Calculated properties

* C3 Hf3 N1 Zr1 (Pmmm, #47): LDA DOS within ~0.2 eV of EF 0.186 states/eV per atom
* cubic LaNiO3: WC DOS within ~0.2 eV of EF 0.299 states/eV per atom
* SrAl2Si2 (P-3m1), +3% biaxial strain in the (0001) plane: PBE+D3(BJ) DOS within ~0.2 eV of EF 0.142 states/eV per atom
* Co1 Ru1 (Cm, #8), -3% strain applied along the [001] axis: PBE DOS within ~0.2 eV of EF 1.252 states/eV per atom, spin polarization near EF -2.08 %, highest spin magnetic moment among all atomic sites 0.803 Bohr magnetons
* Cs2 F6 Mn1 Tl1 (Fm-3m, #225): MS2 DOS within ~0.2 eV of EF 0.343 states/eV per atom, spin polarization near EF 100 %, highest spin magnetic moment among all atomic sites 3.701 Bohr magnetons
* Ni1 Sb1 Tm1 (F-43m, #216): PBEsol DOS within ~0.2 eV of EF 3.192 states/eV per atom, average Fermi velocity 0.609 10⁵ m/s, spin polarization near EF -89.02 %, highest spin magnetic moment among all atomic sites 1.495 Bohr magnetons
* Nb2CS MAX phase: PBEsol (remark: doubtful) DOS within ~0.2 eV of EF 0.417 states/eV per atom
* C1 N1 Ni8 (P4/mmm, #123): r2SCAN DOS within ~0.2 eV of EF 1.225 states/eV per atom, spin polarization near EF -62.00 %, highest spin magnetic moment among all atomic sites 0.813 Bohr magnetons
* Bi1 In5 (R-3m, #166): PBEsol DOS within ~0.2 eV of EF 0.322 states/eV per atom
* Bi1 Ca4 Cu2 Pb1 (R-3m, #166), lattice fixed to that of Ca4Ag2PbBi: r2SCAN+rVV10 (remark: doubtful) DOS within ~0.2 eV of EF 0.276 states/eV per atom
* PtAg3 (P2/m): PBE DOS within ~0.2 eV of EF 0.345 states/eV per atom, average Fermi velocity 8.035 10⁵ m/s
* Cu2 Sb1 (P4/nmm, #129), (001) in-plane biaxial strain of -0.75%: PBE DOS within ~0.2 eV of EF 0.318 states/eV per atom, strain-induced change in total energy 0.778 meV per atom, average in-plane stress (tensile positive) -1.058 GPa
* Ag1 Cu1 In1 Pd3 (P3m1, #156), lattice fixed to that of Ni3AgCuIn: PBE DOS within ~0.2 eV of EF 0.314 states/eV per atom
* Cr2 I2 O1 Se1 (Pmm2, #25): rev-vdW-DF2 DOS within ~0.2 eV of EF 0.440 states/eV per atom, spin polarization near EF 96.69 %, highest spin magnetic moment among all atomic sites 3.128 Bohr magnetons
* B2 RuAl (Pm-3m): r2SCAN DOS within ~0.2 eV of EF 0.746 states/eV per atom, average Fermi velocity 5.872 10⁵ m/s
* Mn2Ni4InGa (R-3m): r2SCAN DOS within ~0.2 eV of EF 0.678 states/eV per atom, spin polarization near EF -47.06 %, highest spin magnetic moment among all atomic sites 3.756 Bohr magnetons
* C1 N1 Nb1 Ta1 (P3m1, #156), (0001) in-plane biaxial strain of +1.2%: optB88-vdW DOS within ~0.2 eV of EF 0.648 states/eV per atom
* NiAs-type NiS, sheared by +3.6% between the [11-20] and [1-100] axes: r2SCAN DOS within ~0.2 eV of EF 0.620 states/eV per atom, average Fermi velocity 3.319 10⁵ m/s, strain-induced change in total energy 1.024 meV per atom, σ_shear 0.761 GPa
* C1 N1 Ti2 (R-3m, #166), (0001) in-plane biaxial strain of -1%: PBE DOS within ~0.2 eV of EF 0.337 states/eV per atom, strain-induced change in total energy 3.580 meV per atom, average in-plane stress (tensile positive) -5.788 GPa
* WNbS2Te2 (P-6m2): PBE+D3(BJ) DOS within ~0.2 eV of EF 0.663 states/eV per atom
* Au1 Br6 Cs2 P1 (P4/mmm, #123), lattice fixed to that of Cs2AuPI6: r2SCAN (remark: doubtful: the k-mesh, or the interpolation on it, may be too coarse) DOS within ~0.2 eV of EF 0.172 states/eV per atom
* Hf1 Si4 Ti2 Zr1 (Pmmm, #47): WC DOS within ~0.2 eV of EF 0.553 states/eV per atom
* As1 Cu1 Mn1 (Pmm2, #25): PBE DOS within ~0.2 eV of EF 0.515 states/eV per atom, spin polarization near EF -18.13 %, highest spin magnetic moment among all atomic sites 4.001 Bohr magnetons; vs lab value: As1 Cu1 Mn1 (Pnma): ordered moment 4.3 μB (for Mn, give or take 0.2, at 6 K, by neutron diffraction, on a single crystal of Cu₀.₉₈Mn₀.₉₆As)
* Fe2PtCo (Pmmm), on the lattice of Fe2PtPd: PBEsol DOS within ~0.2 eV of EF 1.076 states/eV per atom, average Fermi velocity 2.948 10⁵ m/s, spin polarization near EF -69.36 %, highest spin magnetic moment among all atomic sites 2.854 Bohr magnetons